Calculated properties

At the DFT (r2SCAN) level, ordered W0.6Mo0.4Te1.2S0.8 (P1) (remark: without LO-TO splitting) shows a top optical phonon of 397 cm-1. According to r2SCANh, WHg2O4 (C2/c) (remark: without LO-TO splitting) has a top optical phonon of 930 cm-1. According to r2SCANh, GaSiAs (P212121) (remark: without LO-TO splitting) has a top optical phonon of 402 cm-1. At the r2SCANh level, Nb7ZrHgAg7O24 (R3) (remark: without LO-TO splitting) shows a top optical phonon of 897 cm-1. At the r2SCAN+U level, SrMnC2O6 (R-3) (remark: without LO-TO splitting) shows a top optical phonon of 1430 cm-1. At the r2SCANh level, SrCaTa2Nb2O12 (P21) (remark: without LO-TO splitting) shows a top optical phonon of 910 cm-1. According to DFT (r2SCAN), NaInS2 (R-3m) (remark: without LO-TO splitting) has a top optical phonon of 292 cm-1. Experimentally, NaInS2 (rhombohedral layered, R-3m) has a highest zone-centre phonon of 293 cm⁻¹ (film, 300 K, Raman). According to r2SCANh, ordered Mg0.125Zn0.875Se (F-43m) (remark: without LO-TO splitting) has a top optical phonon of 311 cm-1. According to DFT (r2SCAN), BiLiF4 (I41/a) (remark: without LO-TO splitting) has a top optical phonon of 448 cm-1. At the r2SCAN+rVV10 level, CuCrS2 (P63mc) (remark: without LO-TO splitting) shows a top optical phonon of 407 cm-1. At the DFT (r2SCAN) level, MnSiP5 (P-1) (remark: without LO-TO splitting) shows a top optical phonon of 537 cm-1. According to r2SCAN+rVV10, InSi2P (Pmm2) (remark: without LO-TO splitting) has a top optical phonon of 492 cm-1. According to hybrid DFT (HSE06), Sb4B2O9 (P21212) (remark: without LO-TO splitting) has a top optical phonon of 1459 cm-1. At the DFT (r2SCAN) level, KBa2SiO4F (I4/mcm) (remark: without LO-TO splitting) shows a top optical phonon of 897 cm-1. At the DFT (r2SCAN) level, CaAgVO4 (Pnma) (remark: without LO-TO splitting) shows a top optical phonon of 889 cm-1. At the r2SCAN0 level, BaSiO3 (P212121) (remark: without LO-TO splitting) shows a top optical phonon of 1072 cm-1.